First-principles data

When Ta$_5$Fe [No. 123] (under biaxial strain of +2.4% in the (100) plane, other dimensions fixed) is calculated with HSE06 (remark: without LO-TO splitting), the highest phonon wavenumber at q = 0 (without LO–TO splitting) is 193 cm⁻¹.
We ran SevenNet-0 (machine-learned potential) on AgAcPH [No. 129] (remark: without LO-TO splitting) and found that its highest phonon wavenumber at q = 0 (without LO–TO splitting) is 914 cm⁻¹.
We ran PBEsol on LaIrH$_6$ [No. 166] (under biaxial strain of +2.4% in the (11$\bar{2}$0) plane, other dimensions fixed) (remark: without LO-TO splitting) and found that its highest phonon wavenumber at q = 0 (without LO–TO splitting) is 2067 cm⁻¹.
We ran PET-OMAD-S (machine-learned potential) on ScNb$_2$B$_6$ [No. 191] (remark: without LO-TO splitting) and found that its highest phonon wavenumber at q = 0 (without LO–TO splitting) is 799 cm⁻¹.
When AgCu$_2$Sn$_4$ [No. 166] is calculated with HSE06 (remark: without LO-TO splitting), the highest phonon wavenumber at q = 0 (without LO–TO splitting) is 168 cm⁻¹.
When TiAl3-type Pd$_3$In [No. 139] ([110] axis strained uniaxially by +2.25%) is calculated with r2SCAN (remark: without LO-TO splitting), the highest phonon wavenumber at q = 0 (without LO–TO splitting) is 197 cm⁻¹.
When Sr$_2$ZrO$_3$F$_2$ [No. 129] is calculated with PBEsol (remark: without LO-TO splitting), the highest phonon wavenumber at q = 0 (without LO–TO splitting) is 745 cm⁻¹.
We ran PET-OMat-S (machine-learned potential) on PtNi$_2$Si$_3$ [No. 123] (remark: without LO-TO splitting) and found that its highest phonon wavenumber at q = 0 (without LO–TO splitting) is 331 cm⁻¹.
We ran r2SCAN+D3(BJ) on HgPtCl$_6$ [No. 12] ([001] axis strained uniaxially by +3%) (remark: without LO-TO splitting) and found that its highest phonon wavenumber at q = 0 (without LO–TO splitting) is 335 cm⁻¹.
We ran PBEsol on Ta3Mo5 [P4mm] (remark: without LO-TO splitting) and found that its highest phonon wavenumber at q = 0 (without LO–TO splitting) is 273 cm⁻¹.
We ran PBEsol on BeSnPAs [No. 24] (remark: without LO-TO splitting) and found that its highest phonon wavenumber at q = 0 (without LO–TO splitting) is 564 cm⁻¹.
We ran PBEsol on Ti2W2CN3 [Pmm2] (remark: without LO-TO splitting) and found that its highest phonon wavenumber at q = 0 (without LO–TO splitting) is 643 cm⁻¹.
We ran PBEsol on HfTiAu$_2$ [No. 99] (-0.75% (001) biaxial strain) (remark: without LO-TO splitting) and found that its highest phonon wavenumber at q = 0 (without LO–TO splitting) is 256 cm⁻¹.
We ran PBEsol on antiperovskite Mn$_4$N [No. 221] ([001] axis strained uniaxially by +1%) (remark: doubtful; without LO-TO splitting) and found that its highest phonon wavenumber at q = 0 (without LO–TO splitting) is 660 cm⁻¹.
We ran PBEsol on Nb$_2$RuNi [No. 123] (remark: without LO-TO splitting) and found that its highest phonon wavenumber at q = 0 (without LO–TO splitting) is 258 cm⁻¹.
When hexagonal diamond Si ([0001] axis strained uniaxially by +1%) is calculated with LDA (remark: without LO-TO splitting), the highest phonon wavenumber at q = 0 (without LO–TO splitting) is 506 cm⁻¹. As measured, unstrained Si (4-layer polytype, P63/mmc) has a highest zone-centre phonon of 516 cm⁻¹ (powder, Raman at room temperature).
When ZnCd$_3$Te$_4$ [No. 160] is calculated with PET-OMAD-S+D3(BJ) (machine-learned potential) (remark: without LO-TO splitting), the highest phonon wavenumber at q = 0 (without LO–TO splitting) is 193 cm⁻¹.
When Mg$_2$Zn$_4$S$_3$Te$_3$ [No. 156] is calculated with r2SCAN (remark: without LO-TO splitting), the highest phonon wavenumber at q = 0 (without LO–TO splitting) is 386 cm⁻¹.
We ran PBEsol on 15R-SiC [R3m] (at 20 GPa) (remark: without LO-TO splitting) and found that its highest phonon wavenumber at q = 0 (without LO–TO splitting) is 1003 cm⁻¹. Experiment gives SiC (15R, R3m) at ambient pressure a highest zone-centre phonon of 965 cm⁻¹ (Raman).
We ran vdW-DF-cx on TlNaCdSnS$_4$ [No. 82] (remark: doubtful: it relaxed to a cell whose proportions differ from the given one's by over 8%; without LO-TO splitting) and found that its highest phonon wavenumber at q = 0 (without LO–TO splitting) is 340 cm⁻¹.
We ran PET-OMat-S (machine-learned potential) on TaPd [No. 129] (+1.5% (001) biaxial strain) (remark: without LO-TO splitting) and found that its highest phonon wavenumber at q = 0 (without LO–TO splitting) is 184 cm⁻¹.
We ran WC on BaPdP [No. 194] (remark: without LO-TO splitting) and found that its highest phonon wavenumber at q = 0 (without LO–TO splitting) is 289 cm⁻¹.
When ThCr2Si2-type LaCo$_2$P$_2$ (at a pressure of 4 GPa) is calculated with PBEsol (remark: without LO-TO splitting), the highest phonon wavenumber at q = 0 (without LO–TO splitting) is 396 cm⁻¹. Measurements on LaCo2P2 (I4/mmm) at ambient pressure find a highest zone-centre phonon of 347.6 cm⁻¹ (single crystal, Raman).
We ran PET-MAD-S 1.6 (machine-learned potential) on SrCuBiF [No. 129] (remark: without LO-TO splitting) and found that its highest phonon wavenumber at q = 0 (without LO–TO splitting) is 301 cm⁻¹.
When CuIn$_2$AsSe$_2$ [No. 119] is calculated with MACE-MPA-0 (machine-learned potential) (remark: without LO-TO splitting), the highest phonon wavenumber at q = 0 (without LO–TO splitting) is 214 cm⁻¹.
When TaVGa [No. 74] (-1% (100) biaxial strain) is calculated with r2SCAN (remark: without LO-TO splitting), the highest phonon wavenumber at q = 0 (without LO–TO splitting) is 418 cm⁻¹.
When CsKLi$_2$Te$_2$ [No. 99] is calculated with MACE-MPA-0 (machine-learned potential) (remark: without LO-TO splitting), the highest phonon wavenumber at q = 0 (without LO–TO splitting) is 297 cm⁻¹.
When TiRuAl$_2$ [No. 187] is calculated with LDA (remark: without LO-TO splitting), the highest phonon wavenumber at q = 0 (without LO–TO splitting) is 366 cm⁻¹.
We ran MEAM (force field) on MoPt3 [Pmmn] (+1.6% biaxial strain in the (100) plane, other dimensions held) (remark: without LO-TO splitting) and found that its highest phonon wavenumber at q = 0 (without LO–TO splitting) is 211 cm⁻¹.
We ran r2SCAN+D3(BJ)-ATM on NaCdClBr$_2$ [No. 11] (remark: without LO-TO splitting) and found that its highest phonon wavenumber at q = 0 (without LO–TO splitting) is 243 cm⁻¹.
We ran LDA on GeAs$_4$STe$_6$ [No. 164] (remark: without LO-TO splitting) and found that its highest phonon wavenumber at q = 0 (without LO–TO splitting) is 238 cm⁻¹.
We ran r2SCAN on In3AlAs2Sb2 [Pmm2] (+2% uniaxial strain along [010]) (remark: without LO-TO splitting) and found that its highest phonon wavenumber at q = 0 (without LO–TO splitting) is 319 cm⁻¹.